{"formula": "ordered CsCaCl2.5Br0.5", "sg": "Cmmm, #65", "xc": "RPBE", "remark": "doubtful: it includes the strain energy of another functional's geometry", "formation energy [eV per atom]": -2.2}
{"formula": "ordered CdIn0.5Ga1.5O4", "sg": "R-3m, #166", "case": "+1.2% biaxial strain in the (0001) plane", "xc": "MACE-MPA-0 (machine-learned potential)", "volume [Å³ per atom]": 13}
{"formula": "ordered W0.375Mo0.625", "sg": "P2/m, #10", "xc": "SCAN", "remark": "doubtful", "density of states within about 0.2 eV of the Fermi level [states/eV per atom]": 0.459}
{"formula": "BBe2F2KO3", "sg": "R32, #155", "xc": "SevenNet-l3i5 (machine-learned potential)", "volume [Å³ per atom]": 12, "experiment": "volume = 11.78 Å³/atom (diffraction)"}